{"compound": "CdNi2Br6", "system": "sheet, +2% uniaxial strain in its plane, at right angles to a shortest lattice vector", "method": "LDA", "conduction band minimum below the vacuum level [eV]": 5.41}
{"compound": "rhombohedral TiTaCSi", "space_group": "R3m", "system": "under 1.5 GPa pressure", "method": "PBE", "cell volume per atom [Å3/atom]": 13.5}
{"compound": "manganotapiolite (manganese(II) tantalate)", "experimental value": "MnTa2O6 (Pbcn): volume = 11.71 Å³/atom (diffraction)", "method": "PET-OMat-S (machine-learned potential)", "cell volume per atom [Å3/atom]": 12.2}
{"compound": "HfSnSeS3", "system": "free-standing 2D crystal, uniaxially strained in-plane by +0.8%, normal to a shortest lattice vector", "method": "HSE06", "theoretical smallest valence-to-conduction band gap at the same k-point [eV]": 1.012}
{"compound": "tetragonal Th2AlH4", "space_group": "I4/mcm", "method": "r2SCAN", "cell volume per atom [Å3/atom]": 13.6}
{"compound": "tetragonal Ba2ZrPbO6", "space_group": "P4/mmm", "system": "ε_[001] = -3%, uniaxial", "method": "PW91", "cell volume per atom [Å3/atom]": 15.6}
{"compound": "rhombohedral ordered Mg0.625Zn0.375S0.125Se0.875", "space_group": "R3m", "method": "vdW-DF-cx", "mh* (harmonic average over directions) [m_0]": 0.443}
{"compound": "trigonal ordered Cd0.875Hg0.125Se", "space_group": "P3m1", "method": "r2SCAN", "theoretical bandgap [eV]": 0.63}
{"compound": "orthorhombic Ga3As2Sb", "space_group": "Imm2", "method": "rev-vdW-DF2", "cell volume per atom [Å3/atom]": 25.9}
{"compound": "orthorhombic ordered CdS0.75Se0.25", "space_group": "Pmm2", "system": "+0.8% isotropic strain within the (001) plane", "method": "PBE", "a-axis length [Å]": 4.271, "lattice parameter b [Å]": 8.549, "length of lattice vector c [Å]": 5.920, "ρ_calc [g/cm³]": 4.799, "average nearest-neighbour interatomic distance [Å]": 2.584, "smallest first-neighbour distance of cadmium [Å]": 2.568}
{"compound": "Ir2B3", "space_group": "C2/m", "system": "+1.5% uniaxial strain along [001], other dimensions held", "method": "r2SCAN", "near-Fermi-level density of states (DOS, window half-width ≈ 0.2 eV) [states/eV per atom]": 0.303, "E_strain [meV atom⁻¹]": 2.137, "longitudinal stress in uniaxial tension (+) or compression (−) [GPa]": 4.454}
{"compound": "cubic Nb4Ge3C", "space_group": "P-43m", "method": "PBEsol", "theoretical bandgap [eV]": 0.00}
{"compound": "orthorhombic PdPt2Ni", "space_group": "Pmmm", "method": "LDA", "remark": "doubtful", "cell volume per atom [Å3/atom]": 13.5}
{"compound": "trigonal Mo2Ru2CN3", "space_group": "P3m1", "method": "PBEsol", "near-Fermi-level density of states (DOS, window half-width ≈ 0.2 eV) [states/eV per atom]": 0.826}
{"compound": "monoclinic ordered Ta0.375Nb0.625N", "space_group": "Pm", "system": "under 16 GPa pressure", "method": "PET-OMAD-S (machine-learned potential)", "cell volume per atom [Å3/atom]": 10.0}
{"compound": "tetragonal rubidium tetrachloroplatinate(II) (Rb2PtCl4)", "space_group": "P4/mmm", "method": "PBEsol", "remark": "doubtful", "a-axis length [Å]": 7.153}
{"compound": "orthorhombic TaW3Si3Ge", "space_group": "Pmm2", "system": "-2.4% isotropic strain within the (100) plane", "method": "PET-OMAD-S (machine-learned potential)", "E_strain [meV atom⁻¹]": 15.05, "avg. in-plane stress (+ = tension) [GPa]": -6.883}
{"compound": "InAl5P2As4", "space_group": "Pmm2", "method": "GFN1-xTB (tight binding)", "lowest zone-centre optic mode frequency (negative when imaginary) [1/cm]": 28.53}
{"compound": "monoclinic ordered MoS0.75SeTe0.25", "space_group": "Pm", "system": "ε_[010] = +1%, uniaxial", "method": "HSE06@PBE", "theoretical bandgap [eV]": 0.99}
{"compound": "monoclinic CsLaAl2As2", "space_group": "Pm", "method": "HSE06@PBE", "remark": "doubtful: the step to a band edge, which was taken from another method's bands, may not hold here", "theoretical smallest valence-to-conduction band gap at the same k-point [eV]": 0.651}
{"compound": "orthorhombic GdCu2Al10", "space_group": "Cmcm", "method": "PBE+U", "magnetic moment per atom [μB per atom]": 0.56}
{"compound": "monoclinic ordered PtNiGe0.5Si1.5", "space_group": "Pm", "method": "SCAN", "theoretical bandgap [eV]": 0.00}
{"compound": "4H-germanium", "method": "TPSS", "lowest zone-centre optic mode frequency (negative when imaginary) [1/cm]": 46.54}
{"compound": "Li2BiNbO6", "space_group": "Amm2", "method": "PBE", "mh* (harmonic average over directions) [m_0]": 3.275}